Crystal  Space group  System  Functional  Atomic volume [Å³ per atom]  measured
scandium monochloride (ScCl)  R-3m  -  PBE+D3(BJ)  22.8  -
Ti2PdNiSi4  Pm  pressurized to 4.5 GPa  DFT-PBEsol  13.4  -
Ga3AlPAs3  R3m  -  DFT-PBEsol  22.1  -
YScSi2O7  C2  +0.5% (001) biaxial strain  DFT-PBE  12.5  -
orthorhombic potassium niobate  -  -  DFT (r2SCAN)  13.3  volume 12.94 Å³/atom (diffraction)
ZnCd2Hg3S3Te3  Cm  +0.5% (001) biaxial strain  DFT (r2SCAN)  29.5  -
InBPSb  R3m  -  optB88-vdW  22.8  -
layered perovskite Na2La2Ti3O10  -  pressurized to 2 GPa  PET-OMAD-S (machine-learned potential)  12.2  Na2La2Ti3O10 (I4/mmm) at ambient pressure: volume 12.36 Å³/atom (diffraction)